| crystal | symmetry | case | observed | method | result |
|---|---|---|---|---|---|
| NaInPI | R3m | - | - | DFT (PBE) | theoretical Eg^dir 0.991 eV |
| Mg3AsH3 | Pm-3m | - | - | DFT (PBEsol) | theoretical Eg^dir 2.160 eV |
| LiPSe2 | Cm | - | - | DFT (PBE) | formation enthalpy -0.5 eV/atom |
| orthorhombic PbAl2ZrO6 | Imm2 | - | - | MACE-MPA-0 (machine-learned potential) | formation enthalpy -2.7 eV/atom |
| monoclinic ZrSnS4 | P2/m | under 1 GPa | - | PET-MAD-S 1.6+D3(BJ) (machine-learned potential) | lowest zone-centre optic mode frequency (negative when imaginary) 61.75 cm⁻¹ |
| 2H-tungsten(IV) selenide | - | (0001) biaxial strain, ε∥ = -3%, ε⊥ = 0 | - | DFT (LDA) | conduction-band effective mass 0.35 m_e |
| monoclinic Nb4S7Se | Cm | - | - | PBE+D3(BJ) | mean atomic volume 19 Å^3/atom |
| orthorhombic carborundum | Pmma | - | SiC (R3m): volume 10.35 Å³/atom (diffraction) | GFN1-xTB (tight binding) | mean atomic volume 12 Å^3/atom |